tetragonal Cu4MoSi3 in P4/mmm was studied in r²SCAN, where its theoretical electronic band gap equals 0.00 eV.

Within r2SCAN+D4, monoclinic Cu2SiSe3 in Cc is found to have a lowest optical phonon frequency of 53 cm-1, a maximum phonon frequency ω_max at Γ (with NAC) of 451 cm-1, a total width of the hyperbolic bands of 68.2 cm-1 and a lowest polar phonon frequency of 296 cm-1.

orthorhombic In2AuLa5 in Pbam was studied in r²SCAN, where its atomic volume equals 32.1 Å³ per atom.

hexagonal GaTmO3 in P6_3cm was studied in r²SCAN, where its shear modulus G equals 87 GPa and its E equals 227 GPa.

Within r2SCANh, tetragonal BeZnO2 in I-42d is found to have a total magnetic moment per atom of 0.00 μB/atom.

beta-As2Te3 in R-3m was studied in G0W0@HSE06 with spin-orbit coupling, where its signed inversion gap at the G0W0 level (negative when bands are inverted) equals 0.55 eV and its classification margin from one-shot GW equals 0.55 eV.

Within G0W0@r2SCAN, tetragonal AlTiIr2 in I4/mmm is found to have an excited-electron lifetime at 2 eV from one-shot GW of 2.9 fs, an inelastic mean free path of electrons at 2 eV from one-shot GW of 1.2 nm, an inelastic mean free path of electrons at 5 eV from one-shot GW of 1.1 nm, a τ_h at 2 eV (G₀W₀) of 13.9 fs and a G0W0 hole inelastic mean free path at 2 eV of 5.8 nm.

Within HSE06, M'-TaYO4 is found to have a theoretical lowest direct bandgap of 6.15 eV, a theoretical E_gap with SO coupling of 5.74 eV, a ρ_calc of 7.53 g/cc and a formation energy ΔE_cp relative to the most competing phases of -61 meV per atom. In experiments on it, the optical gap is 5.1 eV (at an unstated temperature, from absorption and luminescence, on a powder). In experiments on TaYO4 (C2/c), the band gap is 5.0 eV (transmittance). In experiments on TaYO4 (M' monoclinic, P2/c), the density is 7.55 g/cm³ (lightly doped phosphor).

Within r2SCAN+rVV10, hexagonal BiSc2Se in P6_3/mmc is found to have a ρ_calc of 6.74 g/cc, a formation energy ΔE_cp relative to the most competing phases of 24 meV per atom, a crystal binding energy relative to isolated atoms of 4.76 eV atom⁻¹ and a D(E_F) of 0.63 per eV per atom.

Within phonons alone in PBEsol, with the spins held in order, at 300 K, orthorhombic Au2Pd3Mn3 in Cmmm is found to have a mean free path of conduction electrons at 300 K limited by lattice vibrations alone of 37.4 nm and an intrinsic (phonon-limited) resistivity ρ at 300 K of 11.34 μΩ·cm.

Cs2MgH4 in Pnma was studied in r2SCAN+rVV10, where its enthalpy of formation equals -0.35 eV atom⁻¹.

K3GaS3 in P21/c was studied in HSE06, where its theoretical lowest direct bandgap equals 3.97 eV and its theoretical E_gap with SO coupling equals 3.91 eV.